Simulation summary

Calculations on Ti2Cu3Ga (P4/mmm) (constrained to the Ti2Ru3Ga lattice) with revTPSS yield a total magnetic moment per atom of 0.2 μB/atom.
Calculations on C15 TaCo2 (Fd-3m) with r2SCAN+rVV10 yield a total magnetic moment per atom of 1.0 μB/atom.
With DFT-PBEsol, we obtain for TaCr2SiC4 (P3m1) (at 4.5 GPa) a total magnetic moment per atom of 0.4 μB/atom.
With DFT-PBEsol, we obtain for Ni2VPO7 (Cm) a total magnetic moment per atom of 0.4 μB/atom.
Calculations on Mg3Sc4Ir (P4/mmm) with PBEsol+SOC (remark: doubtful) yield a total magnetic moment per atom of 0.0 μB/atom.
With r2SCAN-L, we obtain for L12 Ni3In (+1% uniaxial deformation along [110]) a total magnetic moment per atom of 0.2 μB/atom.
With hybrid DFT (HSE06), we obtain for Sr2FeNbO6 (Fm-3m) (remark: not the ground state; doubtful: two programs disagree under PBEsol) a total magnetic moment per atom of 0.5 μB/atom.
Calculations on Co3Pt6Cu2Ni (C2/m) with DFT-PBEsol yield a total magnetic moment per atom of 0.6 μB/atom.
Calculations on Co4Ga3Ge (P4/mmm) with DFT (LDA) yield a total magnetic moment per atom of 0.1 μB/atom.
With DFT-PBEsol, we obtain for Ti3PtCo2 (P4/mmm) a total magnetic moment per atom of 0.2 μB/atom.
Calculations on Ta2V2WFe (P4mm) with PBEsol+SOC yield a total magnetic moment per atom of 0.0 μB/atom.
Calculations on WMnMoAl (F-43m) (constrained to the WMnFeAl lattice) with AM05+SOC yield a total magnetic moment per atom of 0.0 μB/atom.
Calculations on MoAlO4 (Cmmm) (on the lattice of MoInO4) with DFT (r2SCAN) yield a total magnetic moment per atom of 0.2 μB/atom.
With DFT-PBEsol, we obtain for Ni3Co (Pm-3m) (constrained to the Ni3Sn lattice) a total magnetic moment per atom of 1.0 μB/atom. In the lab, unstrained Co0.25Ni0.75 (alloy, Fm-3m) shows a saturation moment per atom of 0.89 μB.
With BLYP, we obtain for MnNi2Ga (P4/mmm) (constrained to the MnIr2Ga lattice) a total magnetic moment per atom of 1.1 μB/atom. As measured, unstrained MnNi2Ga (Fm-3m) has a saturation moment per atom of 1.05 μB.
Calculations on L12 VPd3 ((111) plane strained biaxially by +2.4%) with optB88-vdW (remark: not the ground state) yield a total magnetic moment per atom of 0.3 μB/atom.
Calculations on Cu2NiI4 (I-42m) with hybrid DFT (HSE06) yield a total magnetic moment per atom of 0.0 μB/atom.
With hybrid DFT (HSE06), we obtain for antiperovskite Mn3SnN (Pm-3m) a total magnetic moment per atom of 2.7 μB/atom. In experiments on it, the saturation moment per atom is 0.396 μB (perovskite, ferromagnetic, per Mn atom).
With DFT (r2SCAN), we obtain for D022 VPt3 (I4/mmm) (+3% biaxial strain in the (100) plane, other dimensions held) a total magnetic moment per atom of 0.3 μB/atom. In experiments on unstrained VPt3 (I4/mmm), the saturation moment per atom is 0.025 μB (4.2 K, high-field magnetization to 150 kOe).
With hybrid DFT (HSE06), we obtain for BaSrCaFeO5 (Imm2) (at 2 GPa) (remark: doubtful) a total magnetic moment per atom of 0.4 μB/atom.
Calculations on NdNiSi3 (I4mm) with PBEsol+SOC yield a total magnetic moment per atom of 0.6 μB/atom.
With DFT (LDA), we obtain for VPbO2 (R-3m) (-1% uniaxial deformation along [11-20]) a total magnetic moment per atom of 0.4 μB/atom.
Calculations on TaV2MoO6 (R3) (at 5 GPa) with r2SCAN+rVV10 (remark: doubtful) yield a total magnetic moment per atom of 0.3 μB/atom.
With DFT (LDA), we obtain for VPd2Zn (Fmmm) a total magnetic moment per atom of 0.0 μB/atom.
Calculations on NiIr2 (P-3m1) with hybrid DFT (HSE06) yield a total magnetic moment per atom of 0.3 μB/atom.
Calculations on CrNi5 (Cmmm) with optB86b-vdW yield a total magnetic moment per atom of 0.2 μB/atom.
With rSCAN, we obtain for TiBiTe2 (P-6m2) a total magnetic moment per atom of 0.2 μB/atom.
With DFT-PBEsol, we obtain for MnFe (Cmmm) (remark: doubtful) a total magnetic moment per atom of 0.0 μB/atom.
Calculations on Ge2NiF6 (P-3) with r2SCAN+SOC yield a total magnetic moment per atom of 0.2 μB/atom.
With hybrid DFT (HSE06), we obtain for Co3Ge2 (R-3m) (remark: doubtful: it relaxed to a cell whose proportions differ from the given one's by over 8%) a total magnetic moment per atom of 1.0 μB/atom.
With PBEsol+U+SOC, we obtain for Li2MnSnSe4 (I-4) ((001)-plane biaxial strain: +3%, cell clamped out of plane) a total magnetic moment per atom of 0.0 μB/atom.
With hybrid DFT (HSE06), we obtain for CeAg2Ga (Fm-3m) a total magnetic moment per atom of 0.3 μB/atom.